Calculated properties

According to WC, AlSH (space group P-6m2) has a V/N of 11.0 Å³/atom.

At the MACE-MPA-0 (machine-learned potential) level, IrAgCu₂Al₄ (space group P3m1, No. 156) shows a V/N of 15.3 Å³/atom.

At the DFT-PBEsol level, Cu₅Au₅Sn₂ (space group P2, No. 3) (at 5 GPa) shows a V/N of 15.0 Å³/atom.

According to DFT-PBEsol, Mg₂FeO₄ (space group Cmmm, No. 65) (ferromagnetic alignment) has a V/N of 10.1 Å³/atom.

At the DFT-PBEsol level, Zr₃CN₂ (space group P6₃/mmc, No. 194) shows a V/N of 12.1 Å³/atom.

According to DFT-r2SCAN, In₆S₂Te₇ (space group C2/m, No. 12) has a V/N of 30.6 Å³/atom.

According to DFT-PBEsol, CsNaO₈BrCl (space group R3m, No. 160) has a V/N of 16.2 Å³/atom.

According to MACE-MPA-0 (machine-learned potential), Al₄B₃P₃As₄ (space group R3m, No. 160) (uniaxial strain ∥ [0001]: +1.5%) has a V/N of 18.5 Å³/atom.

At the PET-OMat-S (machine-learned potential) level, Au₂GaAsSe₄ (space group I4̄, No. 82) shows a V/N of 26.9 Å³/atom.

At the N12 level, Ti₂MnPd₂CoAl₂ (space group P4̄m2, No. 115) shows a V/N of 13.4 Å³/atom.

At the DFT-HSE06 level, Mn₂Fe₃Pt₂Ni (space group Pmm2, No. 25) (remark: not the ground state; doubtful: it relaxed to a cell whose proportions differ from the given one's by over 8%) shows a V/N of 14.1 Å³/atom.

According to DFT-HSE06, Ce₂FeNiN (space group P4/mmm, No. 123) has a V/N of 16.7 Å³/atom.

At the DFT-r2SCAN level, Ti₃TaMg₂C₂ (space group P3m1, No. 156) shows a V/N of 15.5 Å³/atom.

At the DFT (LDA) level, Bi₂AsSeCl (space group I4̄m2, No. 119) (at 0.5 GPa) shows a V/N of 26.4 Å³/atom.

According to SevenNet-0 (machine-learned potential), Zr₂PdMn₃Al₂ (space group P3m1, No. 156) (+0.8% isotropic strain within the (101̄0) plane) has a V/N of 16.0 Å³/atom.

According to PET-OMat-S (machine-learned potential), In₃N₂As (space group I4/mmm, No. 139) has a V/N of 17.0 Å³/atom.

According to GFN1-xTB (tight binding), InGa₃P₄ (space group P3m1, No. 156) has a V/N of 23.2 Å³/atom.

According to DFT-HSE06, SnSi₄O₉ (space group C2, No. 5) (at 6 GPa) has a V/N of 10.7 Å³/atom.

At the DFT-PBEsol level, V₅IrSi₂ (space group P4̄m2, No. 115) shows a V/N of 12.6 Å³/atom.

At the PET-OMat-S (machine-learned potential) level, HfTaO₄ (space group C2/m, No. 12) shows a V/N of 14.0 Å³/atom.

At the DFT-PBEsol level, Tl-2212 (Ba₂CaCu₂Tl₂O₈) (uniaxial strain ∥ [100]: +0.8%) shows a V/N of 14.5 Å³/atom. As measured, unstrained Ba2CaCu2Tl2O8 (I4/mmm) has a volume of 14.52 Å³/atom (diffraction).

At the DFT-r2SCAN level, ZnAl2SnO6 (space group R3) (R3 order with 100% unlike pairs) shows a V/N of 9.7 Å³/atom.

According to MACE-MPA-0 (machine-learned potential), SnGe2SiO8 (space group Cmmm) has a V/N of 9.9 Å³/atom.

At the rev-vdW-DF2 level, O₂BrF (space group Cc, No. 9) (remark: doubtful: two programs disagree under rev-vdW-DF2) shows a V/N of 16.2 Å³/atom.